Computed values

LiSbTe2 (space group #164), -3% uniaxial strain along [0001] by DFT-PBEsol => lowest optical phonon at the zone centre (negative if imaginary) 69.24 cm⁻¹
wurtzite AlP (space group P63mc) by LAK => shear modulus (Hill average) 55.09 GPa, Young's modulus (Hill average) 137.3 GPa, elastic constant C11 171.1 GPa, elastic constant C12 57.79 GPa, elastic constant C13 40.36 GPa
Sn2Ge3SiN8 (space group Cm), +0.5% biaxial strain in the (001) plane by PET-OMAD-S (machine-learned potential) (remark: without LO-TO splitting) => highest zone-center phonon frequency 853 cm-1
zircon-type VBiO4, +1.2% uniaxial strain along [110] by DFT (LDA) => calculated band gap 2.46 eV
ZrAl2SrO6 (space group #44) by DFT-PBE (remark: doubtful) => hole mass (harmonic mean over directions) 1.281 m_e
GaScAu2S4 (space group #164) by DFT-PBE => bulk modulus 65 GPa
TiZr2N3 (space group #164), -1.5% biaxial strain in the (0001) plane by DFT-PBE => calculated band gap 0.00 eV
Ga4PN3 (space group P-43m) by SevenNet-0 (machine-learned potential) => Vickers hardness (empirical estimate) 6.200 GPa, longitudinal speed of sound in a polycrystal 5.269 km/s, transverse speed of sound in a polycrystal 2.816 km/s, elastic Debye temperature 387.6 K
NiCoW8Si2 (space group #89), -3% biaxial strain in the (001) plane by MACE-MPA-0 (machine-learned potential) => energy relative to the unstrained cell 44.14 meV/atom, mean in-plane stress, positive in tension -17.32 GPa
cubic perovskite NiKF3, +1.2% uniaxial strain along [110] by PBE+U (remark: doubtful) => mean electron effective mass 2.30 m_e
BaSrW2O8 (space group I-4) by PET-OMat-S (machine-learned potential) => volume 16.5 Å³/atom
D019 Fe3Sn (space group P63/mmc), spins alternating (0001) planes by AM05 => net magnetic moment 0.00 μB/atom; vs experimental value: Fe3Sn (P63/mmc): saturation moment per atom 1.7 μB (single crystal, 2 K, SQUID magnetometry)